DFT results

When NiCuSeTe in R3m is calculated with PBEsol, the volume is 17.1 Å³ per atom.

We ran LAK on SnCs2GeI6 in P4/m and found that its theoretical band gap is 0.60 eV. Experiment gives SnCs2GeI6 (alloy, R3m) a band gap of 1.5 eV (film, optical absorption).

We ran CHGNet 0.3.0 (machine-learned potential) on lead zirconate titanate 50/50 in P4/mmm (under 5 GPa) and found that its lowest optical phonon at the zone centre (negative if imaginary) is -257.6 cm⁻¹.

We ran PBEsol+D3(BJ) on HgZnSe2 in P-3m1 and found that its energy of formation is -0.22 eV per atom.

We ran PBE on Hf2CN in P4/mmm and found that its density is 13.14 g/cm³, its mean distance to the nearest neighbour is 2.295 Å, its lattice constant a is 3.246 Å, its lattice constant c is 4.592 Å and its mean distance from the Hf site to its 6 nearest neighbours is 2.296 Å.

When AlNbN2 in P3m1 (under 12 GPa) is calculated with PBE, the density of states within about 0.2 eV of the Fermi level is 0.479 states/eV per atom and the mean Fermi velocity is 3.013 10⁵ m/s.

When Ge2In2STe4 in R3m is calculated with vdW-DF-C09, the density of states within about 0.2 eV of the Fermi level is 0.285 states/eV per atom.

We ran LDA on AgCo in P3m1 and found that its net moment is 0.81 μB per atom.

We ran PET-OMat-S (machine-learned potential) on Pt4YB in P6/mmm and found that its shear modulus (Hill average) is 64.80 GPa, its Young's modulus (Hill average) is 173.8 GPa, its elastic constant C11 is 289.1 GPa, its elastic constant C12 is 125.0 GPa, its elastic constant C13 is 126.6 GPa and its elastic constant C33 is 302.1 GPa.

When Cd2SeTe in P-4m2 is calculated with LDA, the lowest optical phonon at the zone centre (negative if imaginary) is 36.16 cm⁻¹.

When Au2Ti in I4/mmm ((001) biaxial strain, ε = +0.8%) is calculated with PBEsol, the net moment is 0.09 μB per atom.

When ScIn2Cu3O6 in P-3m1 is calculated with PBEsol+U, the lowest optical phonon at the zone centre (negative if imaginary) is 23.35 cm⁻¹.

We ran r2SCAN on InAl2Sc3Y2N8 in Pmm2 (under +5.4% shear between [100] and [010]) and found that its theoretical band gap is 0.97 eV.

When Mg2GeSiN4 in Pc is calculated with PET-OMAD-S (machine-learned potential) (remark: without LO-TO splitting), the top optical phonon is 861 cm⁻¹.

We ran LDA on NiFeB2 in Pmn2_1 and found that its volume is 7.5 Å³ per atom.

We ran PBE on InAgSb2 in C2/m and found that its energy of formation is 0.13 eV per atom.